Calculated properties

Compound; Space group; Case; lab value; Functional; Remark; Result
K4HClBr2; P2/m; -; -; PBEsol+D3; -; volume 30 Å³ per atom
Mg2KInS4; I-42m; -; -; DFT-LDA; -; calculated band gap 2.1 eV
hexagonal diamond silicon; P6_3/mmc; -1% biaxial strain in the (11-20) plane; unstrained Si (4-layer polytype, P63/mmc): band gap 1.2 eV (optical transmission); r2SCAN meta-GGA; -; calculated band gap 0.4 eV
Mg2Zn3Se4Te; Imm2; -; -; r²SCAN+D4+SOC; -; calculated smallest direct gap 1.710 eV
CdZn4Te4S; I-4; -; -; HSE06 hybrid DFT; -; lowest optical phonon at the zone centre (negative if imaginary) 58.50 cm⁻¹
InSnF5; Immm; -; -; r²SCAN+SOC; -; electron effective mass 0.56 electron masses
SrLaAu2P2; P-3m1; -2.4% uniaxial strain along [11-20]; -; HSE12s; -; volume 23 Å³ per atom
Y2Cu2Te; P-6m2; -; -; PET-OMat-S (machine-learned potential); -; bulk modulus 69 GPa
RbSnP; R3m; -; -; HSE06 hybrid DFT; -; "calculated smallest direct gap 1.437 eV; hole mass (harmonic mean over directions) 0.339 m_e"
CsGaPH; P3m1; -; -; DFT-LDA; -; "lowest optical phonon at the zone centre (negative if imaginary) 76.13 cm⁻¹; mean electronic relative permittivity 7.470; long-wavelength refractive index (mean over directions) 2.733"
CsBaCO3F; P-6m2; -; -; SevenNet-l3i5 (machine-learned potential); -; formation energy -2.4 eV per atom
NaC2N2Br; C2/m; -; -; HSE06 hybrid DFT; -; formation energy 0.1 eV per atom
CsAgHfF6; P312; -; -; HSE06 hybrid DFT; -; electron effective mass 0.69 electron masses
PdAu2Zn2; R-3m; at 1.5 GPa; -; HSE06 hybrid DFT; without LO-TO splitting; highest zone-center phonon 179 cm⁻¹
BaGa2Te4; P4/nbm; -; -; r2SCAN meta-GGA; -; hole mass (harmonic mean over directions) 0.647 m_e
niobium gallium carbide (Nb2GaC); R-3m; -; -; WC; -; "density of states within about 0.2 eV of the Fermi level 0.439 states/eV per atom; mean Fermi velocity 4.883 10⁵ m/s; energy relative to the R3m structure 74.89 meV/atom"
rock-salt strontium oxide; -; +0.75% uniaxial strain along [001]; unstrained SrO (Fm-3m): volume 17.18 Å³/atom (diffraction); r2SCAN meta-GGA; -; volume 17 Å³ per atom
YCoH6; R-3m; -; -; DFT (PBEsol); -; formation energy -0.4 eV per atom
NaAgHgGeSSe3; P1; -; -; r2SCAN meta-GGA; -; "density 5.268 g/cm³; mean distance to the nearest neighbour 2.430 Å; lattice constant a 5.778 Å; lattice constant b 5.819 Å; lattice constant c 7.411 Å; mean distance from Ag to its 4 nearest neighbours 2.642 Å"
Ni5SiAs; P4/mmm; +1% uniaxial strain along [001], other dimensions held; -; DFT (PBEsol); -; lowest optical phonon at the zone centre (negative if imaginary) 145.8 cm⁻¹
Si7C; Amm2; +2.25% shear strain between [100] and [001]; -; vdW-DF-cx; -; "density of states within about 0.2 eV of the Fermi level 0.100 states/eV per atom; energy relative to the unstrained cell 2.097 meV/atom; shear stress 1.670 GPa"
Sc5FePo6; P-31m; -; -; HSE06 hybrid DFT; not the ground state; calculated band gap 0.0 eV
K2SiCl6; Fm-3m; on the lattice of Rb2SiCl6; -; N12; -; calculated band gap 3.7 eV
TaGeSi; C2/c; -; TaGeSi (phase not stated): band gap 0 eV (metallic, no gap); DFT (PBEsol); -; calculated band gap 0.0 eV